Simulation summary

formula  space group  case  observed  theory  result
tetragonal Ta8HgSe (tantalum mercury selenide)  P4mm  compare: mixture  -  RPBE  volume in RPBE 22.34 Å³ per atom; formation energy in RPBE -0.009 eV per atom
orthorhombic CuPdPtS3 (copper palladium platinum sulfide)  Imm2  compare: mixture  -  RPBE  volume in RPBE 19.32 Å³ per atom; formation energy in RPBE -0.271 eV per atom
trigonal Ra2BaPtPo2  P-3m1  compare: mixture  -  RPBE  volume in RPBE 46.24 Å³ per atom; formation energy in RPBE -1.192 eV per atom
LaCuBi2  P4/nmm  compare: mixture  -  RPBE  volume in RPBE 27.94 Å³ per atom; formation energy in RPBE -0.537 eV per atom
cubic intermetallic AcPtAl  P2_13  compare: elements  -  RPBE  volume in RPBE 26.50 Å³ per atom; formation energy in RPBE -1.010 eV per atom
cubic intermetallic TaZn3  Pm-3m  compare: unasked  -  RPBE  volume in RPBE 15.56 Å³ per atom; formation energy in RPBE -0.046 eV per atom
full-Heusler GdPd2Sn  -  compare: structure  -  RPBE  volume in RPBE 20.64 Å³ per atom; formation energy in RPBE -0.801 eV per atom; largest moment on an atom in RPBE 6.97 μB
cubic intermetallic LiIn  Fd-3m  compare: mixture  volume 19.53 Å³/atom (diffraction)  RPBE  volume in RPBE 21.43 Å³ per atom; formation energy in RPBE -0.246 eV per atom
monoclinic Cs3SrBr5 (cesium strontium bromide)  C2/c  compare: mixture  -  RPBE  volume in RPBE 51.30 Å³ per atom; formation energy in RPBE -1.923 eV per atom
Hf3Os3BeSi2  P-62m  compare: mixture  -  RPBE  volume in RPBE 15.35 Å³ per atom; formation energy in RPBE -0.768 eV per atom
triclinic Na3Li4Cu2Cl11 (sodium lithium copper chloride)  P-1  compare: mixture  -  RPBE  volume in RPBE 25.90 Å³ per atom; formation energy in RPBE -1.382 eV per atom; largest moment on an atom in RPBE 0.50 μB
γ-molybdenum monocarbide  P-6m2  compare: mixture  formation enthalpy -8.4 kJ/mol (simple hexagonal, 298 K)  RPBE  volume in RPBE 10.52 Å³ per atom; formation energy in RPBE -0.082 eV per atom
Na13Ca2U2P3  R-3m  compare: mixture  -  RPBE  volume in RPBE 36.13 Å³ per atom; formation energy in RPBE -0.320 eV per atom; largest moment on an atom in RPBE 1.87 μB
hexagonal Hf3Zr2BSb3  P6_3/mcm  compare: elements  -  RPBE  volume in RPBE 20.28 Å³ per atom; formation energy in RPBE -0.652 eV per atom
hexagonal caesium nickel fluoride  P6_3/mmc  compare: structure  volume 17.60 Å³/atom (diffraction)  RPBE  volume in RPBE 20.64 Å³ per atom; formation energy in RPBE -2.114 eV per atom; largest moment on an atom in RPBE 1.65 μB
monoclinic Tl2Hg3Se4 (thallium mercury selenide)  C2/c  compare: mixture  volume 27.26 Å³/atom (293 K, diffraction)  RPBE  volume in RPBE 44.32 Å³ per atom; formation energy in RPBE -0.215 eV per atom
orthorhombic TaRhP (tantalum rhodium phosphide)  Pnma  compare: mixture  -  RPBE  volume in RPBE 14.51 Å³ per atom; formation energy in RPBE -0.765 eV per atom
tetragonal intermetallic MgHg2  I4/mmm  compare: mixture  volume 21.60 Å³/atom (diffraction), formation enthalpy -60.5 kJ/mol (298 K, Knudsen effusion mass spectrometry)  RPBE  volume in RPBE 24.10 Å³ per atom; formation energy in RPBE 0.076 eV per atom
K2PtAt6  P4/mnc  compare: unasked  -  RPBE  volume in RPBE 48.44 Å³ per atom; formation energy in RPBE -0.585 eV per atom
rhombohedral Al17Mo4S32 (aluminum molybdenum sulfide)  R3m  compare: mixture  -  RPBE  volume in RPBE 19.11 Å³ per atom; formation energy in RPBE -0.924 eV per atom; largest moment on an atom in RPBE 0.15 μB
Sc3B5C  P-62m  compare: elements  -  RPBE  volume in RPBE 9.85 Å³ per atom; formation energy in RPBE -0.749 eV per atom
orthorhombic NbNiB (niobium nickel boride)  Cmcm  compare: mixture  volume 11.41 Å³/atom (diffraction)  RPBE  volume in RPBE 11.46 Å³ per atom; formation energy in RPBE -0.580 eV per atom
cubic TaIrSi (tantalum iridium silicide)  F-43m  compare: structure  TaIrSi (Pnma): volume 14.64 Å³/atom (diffraction)  RPBE  volume in RPBE 17.77 Å³ per atom; formation energy in RPBE -0.729 eV per atom
ThSnOS2  P4/nmm  compare: mixture  -  RPBE  volume in RPBE 25.17 Å³ per atom; formation energy in RPBE -1.849 eV per atom
monoclinic Sn9Si16O30S20  C2  compare: mixture  -  RPBE  volume in RPBE 22.90 Å³ per atom; formation energy in RPBE -1.702 eV per atom
hexagonal CaBeSi (calcium beryllium silicide)  P6_3/mmc  compare: mixture  -  RPBE  volume in RPBE 19.53 Å³ per atom; formation energy in RPBE -0.323 eV per atom
monoclinic Pt2C2O2Cl3  Cm  compare: mixture  -  RPBE  volume in RPBE 33.71 Å³ per atom; formation energy in RPBE -0.578 eV per atom
monoclinic strontium monoaluminate  -  compare: elements  volume 13.71 Å³/atom (diffraction), formation enthalpy -554.98 kcal/mol (298 K)  RPBE  volume in RPBE 14.64 Å³ per atom; formation energy in RPBE -2.885 eV per atom
SrZrSe3  Pnma  compare: elements  -  RPBE  volume in RPBE 27.57 Å³ per atom; formation energy in RPBE -1.538 eV per atom
orthorhombic Th7Ni3As14 (thorium nickel arsenide)  Imm2  compare: mixture  -  RPBE  volume in RPBE 22.52 Å³ per atom; formation energy in RPBE -0.914 eV per atom
tetragonal potassium ozonide  I4/mcm  compare: mixture  volume 16.35 Å³/atom (diffraction), formation enthalpy -260.2 kJ/mol (298 K)  RPBE  volume in RPBE 19.73 Å³ per atom; formation energy in RPBE -0.551 eV per atom; largest moment on an atom in RPBE 0.28 μB
UNiSi  Pnma  compare: mixture  -  RPBE  volume in RPBE 17.00 Å³ per atom; formation energy in RPBE -0.469 eV per atom; largest moment on an atom in RPBE 1.72 μB